DFT results

ferroelectric lithium metaniobate was studied in HSE06@PBE, where its theoretical band gap equals 5.46 eV. As measured, it has a band gap of 4.0 eV (approximate).
Within r2SCAN+D3(BJ), a sheet of ZrSe3 [P21/m] (2 layers) is found to have a mean distance to the nearest neighbour of 2.539 Å, a height between the outermost atoms of 15.62 Å and a mean spacing of the layers of 9.412 Å.
A nanosheet of GeCr2SiTe6 [R3, no. 146] (number of layers: 3) was studied in PBE+D3(BJ), where its ionization potential equals 4.89 eV.
In replacing Si (site 1 of 2) in SnGe2Si3N8 [C2, no. 5] (site fraction 1/6) was studied in DFT (PBEsol), where its substitution energy equals 4.66 eV.
Within r2SCAN meta-GGA, YSc3AlN5 [Cm, no. 8] is found to have a lattice constant a of 10.59 Å, a lattice constant b of 3.197 Å and a lattice constant c of 7.841 Å.
PtNiSi2 [Pmn2_1, no. 31] was studied in DFT (PBEsol), where its theoretical band gap equals 0.00 eV.
Within DFT (PBE), TiCu [P-6m2, no. 187] is found to have a density of states within about 0.2 eV of the Fermi level of 1.200 states/eV per atom and a mean Fermi velocity of 2.728 10⁵ m/s.
Within rev-vdW-DF2, H4SnN2F2 [C2/m, no. 12] is found to have a lattice constant a of 10.72 Å, a lattice constant b of 3.290 Å and a lattice constant c of 5.025 Å. Measurements on H4SnN2F2 (C2/m) find a = 10.702, c = 5.05 Å (powder diffraction, on the paper's own axes).
Within DFT (PBEsol), N replacing O in SrSnCO [P3m1, no. 156] (site fraction 1/9) is found to have a net spin moment of the cell of 1.001 μB and a largest spin moment on one atom of 0.090 μB.
Within PET-MAD-S 1.6 (machine-learned potential), a neutral Sn self-interstitial in copper zinc tin sulphide [I-4, no. 82] (supercell size: 32 atoms, reference: pure elements) is found to have a defect formation energy of 2.73 eV.
Neutral antisite Se on the S sublattice (site 3 of 4) in Hf3S4Se2 [P3m1, no. 156] (supercell size: 36 atoms, reference: pure elements) was studied in PET-OMat-S+D3(BJ) (machine-learned potential), where its defect formation energy equals 0.57 eV.
The (010) facet of Ti2N2O [Cmc2_1, no. 36] (6.1 Å slab) was studied in DFT (PBE), where its theoretical band gap equals 2.05 eV.
The (001) surface of Ba2IrO4 [I4/mmm] (6.5 Å film) was studied in optB88-vdW (remark: doubtful: it includes the strain energy of another functional's geometry), where its surface energy equals 0.56 J/m².
Within r2SCAN meta-GGA, MgCdZn6O8 [Cm, no. 8] is found to have a volume of 12.3 Å³ per atom.
BiSbS3 [R3m, no. 160] was studied in HSE06@PBE, where its theoretical smallest direct gap equals 0.814 eV.
Within r2SCAN meta-GGA, the (010) facet of Zn5S3SeTe [Imm2, no. 44] (7.9 Å slab) is found to have a surface energy of 0.41 J/m².